TaNb₃S₄Se₄ in No. 156 was studied in PBE+D3(BJ) (remark: doubtful), where its density of electronic states g(E) within roughly 0.4 eV on either side of the Fermi level equals 0.687 states/eV per atom.
SnPb6SeTe6 in R3m was studied in PET-OMAD-S (machine-learned potential), where its bulk modulus B equals 41 GPa.
Within PET-OMAD-S (machine-learned potential), BePb₂S₂Se in No. 156 is found to have a volume per atom of 25.9 Å³/atom.
Measurements on KO4I (I41/a) find a volume of 17.49 Å³/atom (diffraction). Within MACE-MPA-0 (machine-learned potential), tetragonal scheelite KO₄I is found to have a volume per atom of 19.0 Å³/atom.
Ba₂AuSbS₄ in No. 47 was studied in r2SCAN, where its volume per atom equals 28.9 Å³/atom.
In the lab, unstrained AlN (phase not stated) shows a density of 3.26 g/cm³ (298 K, hexagonal). B1 AlN (-2% biaxial strain parallel to (001)) was studied in PBE, where its density equals 4.138 g/cm3, its mean distance to the closest neighbouring atom equals 1.994 Å, its d_min(N–first shell) equals 1.994 Å, its maximum first-shell bond length around nitrogen equals 2.069 Å and its out-of-plane strain ε⊥ for the (001) orientation equals 1.684 %.
Mg₃SSeTe in No. 156 ([112̄0] axis strained uniaxially by +0.5%) was studied in PBE, where its average strain perpendicular to the loading direction equals -0.161 %.
Within PBEsol, TaW3CN3 in Cm is found to have a formation energy per atom of -0.18 eV per atom.
PbCdSnTe4 in R3m (-3% uniaxial strain along [0001]) was studied in rev-vdW-DF2, where its a-axis length equals 4.476 Å, its unit cell dimension c equals 37.83 Å, its density equals 7.199 g/cm3, its mean distance to the closest neighbouring atom equals 3.062 Å, its d_min(Pb–first shell) equals 3.199 Å and its maximum first-shell bond length around lead equals 3.217 Å.
γ-P3N5 in Imm2 (-1.2% biaxial strain in the (001) plane) was studied in PBEsol, where its frequency of the lowest Γ-point optical mode (negative values denote imaginary frequencies) equals 258.1 cm^-1, its average high-frequency dielectric constant equals 5.294 and its orientationally averaged refractive index in the long-wavelength limit equals 2.301.
NbMo2TaS8 in Imm2 was studied in PBE+D3(BJ), where its volume per atom equals 18.0 Å³/atom.
SrCaCd4Sb4 in P-3m1 (-0.5% biaxial strain in the (0001) plane) was studied in PBEsol, where its a-axis length equals 4.650 Å, its unit cell dimension c equals 15.29 Å, its density equals 6.175 g/cm3, its mean distance to the closest neighbouring atom equals 2.938 Å, its d_min(Ca–first shell) equals 3.210 Å and its maximum first-shell bond length around calcium equals 3.210 Å.
Li₂GeTeO₆ in No. 146 (-0.5% biaxial strain parallel to (112̄0)) was studied in PBE+D3(BJ) (remark: doubtful), where its harmonic average of the effective mass of holes over crystal directions equals 2.022 m_0.
Within LDA, AlBN₂ in No. 115 (sheared by +1.2% between the [100] and [001] axes) (remark: without LO-TO splitting) is found to have a highest-frequency Γ mode without LO–TO splitting of 962 cm^-1.
Within r2SCAN, MgSc₂GeO₆ in No. 14 is found to have a volume per atom of 10.0 Å³/atom.
Within PBE, ScLuO₃ in No. 161 is found to have a volume per atom of 12.9 Å³/atom.
LiAu7O4 in C2/m was studied in r2SCAN, where its formation energy per atom equals -0.23 eV per atom.
As measured, unstrained SrTiO3 (Pm-3m) has a volume of 11.85 Å³/atom (diffraction). Within rigid-ion Morse (force field), cubic SrTiO₃ (+2% biaxial strain parallel to (111)) is found to have a volume per atom of 12.4 Å³/atom.
Within LDA, Sc₂GaBiO₆ in No. 8 is found to have a volume per atom of 11.5 Å³/atom.
In₂NAs in No. 115 was studied in PET-OMAD-S (machine-learned potential), where its bulk modulus B equals 83 GPa.
Within LDA, Zn₂BNbAs₄ in No. 82 (remark: doubtful: it includes the strain energy of another functional's geometry) is found to have a formation energy per atom of 0.10 eV per atom.
Within PBEsol, LaNiHgSi in No. 65 is found to have a density of electronic states g(E) within roughly 0.2 eV on either side of the Fermi level of 0.685 states/eV per atom.
Within r2SCAN, TiRuIrAl in No. 99 (uniaxially strained by +2% along [110], zero transverse strain) is found to have a frequency of the lowest Γ-point optical mode (negative values denote imaginary frequencies) of 134.2 cm^-1.
Within LDA, W₃Al in No. 223 is found to have a density of electronic states g(E) within roughly 0.2 eV on either side of the Fermi level of 0.404 states/eV per atom.